Simulation summary

rhombohedral MgZn3V2O8 in R-3m by MACE-MPA-0 (machine-learned potential) -> atomic volume 11.0 Å^3/atom
monoclinic Hf4SSe6Te in Cm by r²SCAN+D3(BJ)-ATM -> atomic volume 26.1 Å^3/atom
cubic BaY2O4 in Fd-3m by SevenNet-0 (machine-learned potential) -> atomic volume 18.2 Å^3/atom
CoSb2-type IrN2 by DFT (r2SCAN) -> atomic volume 9.3 Å^3/atom
triclinic FrAgSnCl5F in P1 by DFT (PBEsol) -> atomic volume 31.0 Å^3/atom
monoclinic Sc2TaB2 in C2/c by r²SCAN+D3(BJ)-ATM -> atomic volume 16.1 Å^3/atom
monoclinic K2PbSSe in P21/m by DFT (r2SCAN) -> atomic volume 36.5 Å^3/atom
tetragonal Pt12CoNi2 in I4/m by DFT (r2SCAN) -> atomic volume 14.6 Å^3/atom
orthorhombic KSrCaBiO5 in Imm2 by hybrid DFT (HSE06) -> atomic volume 16.1 Å^3/atom
monoclinic NbTeS in Cm by rVV10 -> atomic volume 23.3 Å^3/atom
orthorhombic KCuHfS3 in Cmcm by DFT (PBEsol) -> atomic volume 20.7 Å^3/atom
orthorhombic Y3Mn4Sn4 in Immm by DFT (r2SCAN) -> atomic volume 22.7 Å^3/atom
HfAu2Zn in Fm-3m by PET-OMat-S (machine-learned potential) -> atomic volume 17.9 Å^3/atom
monoclinic PtSn2 in P21/c by DFT (PBEsol) -> atomic volume 22.8 Å^3/atom [observed: PtSn2 (Fm-3m): volume 22.19 Å³/atom (diffraction)]
tetragonal MgInSnBi in P4mm by DFT (r2SCAN) -> atomic volume 26.9 Å^3/atom
orthorhombic KNa4I5 in Immm by r²SCAN+D3(BJ)-ATM -> atomic volume 35.0 Å^3/atom
orthorhombic ZrPtNi2Pd2 in Imm2 by EAM (force field) -> atomic volume 14.8 Å^3/atom
rhombohedral Al5PSb4 in R3m by hybrid DFT (HSE06) -> atomic volume 27.5 Å^3/atom
hexagonal MgIn2P2 in P63/mmc by r²SCAN+D4 -> atomic volume 22.6 Å^3/atom
Mo3Cr4 in I4/mmm by DFT (r2SCAN) -> atomic volume 13.3 Å^3/atom
ThNCl in P4/nmm by DFT (PBEsol) -> atomic volume 18.8 Å^3/atom
rhombohedral Sc8Al3InSe4 in R-3m by SevenNet-l3i5 (machine-learned potential) -> atomic volume 21.6 Å^3/atom
tetragonal Zr2TiNb2N5 in I4mm by DFT (PBEsol) -> atomic volume 10.8 Å^3/atom
monoclinic AgSnGeSe4 in C2 by DFT (PBEsol) -> atomic volume 28.3 Å^3/atom
rhombohedral Pd2Te3 in R-3m by DFT (PBEsol) -> atomic volume 23.1 Å^3/atom
tetragonal Ba2AgSbO6 in I4/m by DFT (r2SCAN) -> atomic volume 14.6 Å^3/atom
monoclinic Nb4Pd3PtGe4 in Pm by PET-OMat-S (machine-learned potential) -> atomic volume 16.2 Å^3/atom
tetragonal Y2RhSi2 in P4/mbm by PET-MAD-S 1.6 (machine-learned potential) -> atomic volume 19.0 Å^3/atom
monoclinic Cr2Cu2SbS6 in C2/m by hybrid DFT (HSE06) -> atomic volume 21.5 Å^3/atom
RbCrSe2 in R-3m by DFT (PBEsol) -> atomic volume 23.8 Å^3/atom
monoclinic CdHgZn3Te5 in Cm by hybrid DFT (HSE06) -> atomic volume 31.4 Å^3/atom
orthorhombic Ta2Nb2W5 in Immm by DFT (PBEsol) -> atomic volume 16.4 Å^3/atom